Calculations on W2MoTe6 [P3m1] with r2SCAN+rVV10 yield a volume of 25.9 Å³ per atom. With r2SCAN, we obtain for RuCo3PdSi10 [Cm] (at 12 GPa) a volume of 12.7 Å³ per atom. Calculations on MgO2Zn [P4/mmm] ([100] axis strained uniaxially by -1%) with rigid-ion Morse (force field) yield a volume of 9.2 Å³ per atom. Calculations on δ-Al3Ni2 [P-3m1] (+1.6% uniaxial strain along [0001]) with EAM (force field) yield a volume of 15.8 Å³ per atom. With PBEsol, we obtain for MoLi7 [Fm-3m] (remark: doubtful) a volume of 18.0 Å³ per atom. With PET-OMat-S (machine-learned potential), we obtain for CrNW [P4/nmm] ([110] axis strained uniaxially by +1%) a volume of 10.8 Å³ per atom. With PBEsol, we obtain for HfO6Sr2Zr [Pmm2] a volume of 14.0 Å³ per atom. With PBEsol, we obtain for KS2V [R3m] a volume of 19.9 Å³ per atom. When CdTe (F-43m) is measured, the volume is 34.01 Å³/atom (diffraction). Calculations on wurtzite cadmium telluride [P63mc] with revTPSS yield a volume of 35.2 Å³ per atom. Experiment gives NbO2 (I41/a) a volume of 11.72 Å³/atom (diffraction). With PBE, we obtain for rutile NbO2 [P42/mnm] a volume of 12.3 Å³ per atom. Calculations on Al2As5Sc2Y [R3m] with PBE yield a volume of 20.7 Å³ per atom. When SiC (24-layer polytype, R3m) is measured, the volume is 10.37 Å³/atom (diffraction). With PBE, we obtain for rock-salt silicon carbide a volume of 8.4 Å³ per atom. With SevenNet-0 (machine-learned potential), we obtain for BiCd3P [Cmme] (at 0.5 gigapascals) (remark: doubtful: it relaxed to a cell whose proportions differ from the given one's by over 8%) a volume of 26.7 Å³ per atom. Calculations on PbGe4 [I-4m2] (+2.4% biaxial strain in the (001) plane) with optB88-vdW yield a volume of 28.9 Å³ per atom. Calculations on HfO8SiZr2 [P-4m2] with MACE-MPA-0 (machine-learned potential) yield a volume of 11.1 Å³ per atom. Calculations on GeSeSr3 [P3m1] with MACE-MPA-0 (machine-learned potential) yield a volume of 36.0 Å³ per atom.